Calculated properties

Calculations on SrFeO6I in P312 with r²SCAN (remark: not the ground state) yield a max. atomic spin moment m_s of 4.056 μ_B.

With PBEsol+U, we obtain for a (010) slab of Sc2MnNiO6 in P21/c (slab thickness = 5.3 Å) (remark: not the ground state) a max. atomic spin moment m_s of 2.946 μ_B.

With HSE12s, we obtain for a Fe substitutional on Ti (site 1 of 2) in HfTi5Nb2N8 in I4/mmm (10% Fe substitution) a max. atomic spin moment m_s of 3.542 μ_B.

Calculations on NiCr2TiO6 in R3 with r²SCAN+rVV10 yield a max. atomic spin moment m_s of 2.581 μ_B.

Calculations on VSn3S6Se2 in Cm with CAM-B3LYP yield a max. atomic spin moment m_s of 1.145 μ_B.

With HSE06, we obtain for TmVO4 in I41/amd a max. atomic spin moment m_s of 1.985 μ_B.

Experiment gives Sc2MnS4 (Fd-3m) an ordered moment of 5.27 μB (cubic spinel, single crystal, for Mn, 1.38 K, single-crystal neutron diffraction refinement). Calculations on Sc2MnS4 in Fd-3m with MS0 (remark: not the ground state) yield a max. atomic spin moment m_s of 4.416 μ_B.

With HISS, we obtain for Rb2NaMnF6 in I4/mmm a max. atomic spin moment m_s of 3.487 μ_B.

With LAK, we obtain for a neutral vacant P site (site 5 of 6) in In3GaAl2P6 in Pm (24-atom supercell) a max. atomic spin moment m_s of 0.144 μ_B.

Calculations on CoS2O6F2 in P-3 with HSE06 yield a max. atomic spin moment m_s of 2.768 μ_B.

Calculations on MoGaO4 in I41md with LDA (remark: doubtful: the moment doesn't fit the electron count, so bands are partly filled on this k-mesh) yield a max. atomic spin moment m_s of 0.456 μ_B.

With LDA, we obtain for a Nb substitutional on Si in sinoite (Si2N2O) (1/16 substitution) (remark: doubtful: differences from other cells or methods may come from unequal k-meshes, smearings or other settings) a max. atomic spin moment m_s of 0.745 μ_B.

Calculations on H4MnPO5F in P-1 with HLE17 yield a max. atomic spin moment m_s of 4.692 μ_B.

Calculations on RuGaF6 in R-3 with HLE16 yield a max. atomic spin moment m_s of 0.950 μ_B.

With AM05, we obtain for a (001) slab of monoclinic wolframite-type CuWO4 (slab thickness = 5.0 Å) (remark: not the ground state; doubtful: the smearing may have much effect on the result) a max. atomic spin moment m_s of 0.001 μ_B.

Calculations on a nanosheet of CdI2-type CoBr2 (layer count 2) with rVV10 yield a max. atomic spin moment m_s of 2.494 μ_B.

With r²SCAN-L, we obtain for CaMg6VO8 in P4/mmm a max. atomic spin moment m_s of 2.564 μ_B.

With r²SCAN, we obtain for a neutral vacant Pd site (site 4 of 4) in V2Pd9Bi in P4/mmm (24-atom supercell) a max. atomic spin moment m_s of 1.945 μ_B.

With PBEsol, we obtain for a W substitutional on Lu (site 2 of 2) in Lu2SiO5 in P21/c (1/8 substitution) (remark: doubtful: two programs disagree under PBEsol) a max. atomic spin moment m_s of 1.564 μ_B.

Calculations on Cs4RuO4 in I4/m with r²SCAN (remark: not the ground state) yield a max. atomic spin moment m_s of 1.154 μ_B.

With HISS, we obtain for a (010) film of AgCo2NiF8 (about 10 Å thick (on the ordered crystal's own axes), with Cl for the outermost F) a max. atomic spin moment m_s of 2.963 μ_B.

Calculations on a slab model of the (11-20) surface of FrCrSe2 (film thickness ~8 Å, plane indexed on the ordered lattice) with HSE06 yield a max. atomic spin moment m_s of 3.249 μ_B.

Calculations on a (100) slab of Rb4IrO4 in I4/m (slab thickness = 16.3 Å) with HLE16 (remark: not the ground state) yield a max. atomic spin moment m_s of 1.600 μ_B.

Calculations on a Ru substitutional on Sn in alpha-PbO2-type SnO2 in Pbcn (1/8 substitution) with PBEsol (remark: doubtful: differences from other cells or methods may come from unequal k-meshes, smearings or other settings) yield a max. atomic spin moment m_s of 1.206 μ_B.